Computed values

Calculations on LiMnN in R-3m with r2SCAN meta-GGA yield a calculated minimum direct energy gap of 0.46 eV.
Calculations on Rb2Hg3Sn2F12 in R-3 with HSE06 hybrid DFT yield a calculated minimum direct energy gap of 3.19 eV.
With HSE06 hybrid DFT, we obtain for MgBe2F6 in C2 a calculated minimum direct energy gap of 9.87 eV.
With HSE06 hybrid DFT, we obtain for SnI2 in P-3m1 a calculated minimum direct energy gap of 2.31 eV. Measurements on SnI2 (layered 2H-PbI2 type (1T) monolayer, P-3m1) find a band gap of 2.94 eV (monolayer, film, scanning tunnelling spectroscopy).
Calculations on Hg2NBr in P63/mmc with r2SCAN+rVV10 yield a calculated minimum direct energy gap of 1.63 eV.
Calculations on LaGaO3 in I4/mcm with HSE06 hybrid DFT yield a calculated minimum direct energy gap of 5.05 eV. In experiments on LaGaO3 (Pnma), the band gap is 4.4 eV.
Calculations on Cs3GaWO6 in P2 with HSE06 hybrid DFT yield a calculated minimum direct energy gap of 4.92 eV.
With HSE06 hybrid DFT, we obtain for CaAl2Si2-type BaCd2As2 in P-3m1 a calculated minimum direct energy gap of 0.98 eV. When it is measured, the band gap is 0.73 eV (powder, photoluminescence).
Calculations on NaH in Fm-3m with HSE06 hybrid DFT yield a calculated minimum direct energy gap of 5.79 eV.
Calculations on HgAsO3 in P-31m with HSE06+D3 yield a calculated minimum direct energy gap of 3.08 eV, a D_calc of 7.01 g cm⁻³ and an energy above the convex hull of competing phases of -4 meV/atom.
Calculations on CsTe2O6 in R-3m with HSE06 hybrid DFT yield a calculated minimum direct energy gap of 1.53 eV. Experiment gives it a band gap of 1.36 eV (powder, diffuse reflectance).
With HSE06 hybrid DFT, we obtain for GeSiO4 in P-421m a calculated minimum direct energy gap of 5.31 eV, a D_calc of 5.37 g cm⁻³ and an energy above the convex hull of competing phases of 109 meV/atom.
With HSE06+D3, we obtain for LaBi2Te3I3 in P31m a calculated minimum direct energy gap of 2.46 eV, a D_calc of 6.50 g cm⁻³ and an energy above the convex hull of competing phases of 119 meV/atom.
Calculations on SiS2 in P21/c with HSE06 hybrid DFT yield a calculated minimum direct energy gap of 4.15 eV.
With HSE06 hybrid DFT, we obtain for KHTe in R3m a calculated minimum direct energy gap of 3.47 eV.
Calculations on KLaZr2O6 in Cm with HSE06 hybrid DFT yield a calculated minimum direct energy gap of 5.32 eV.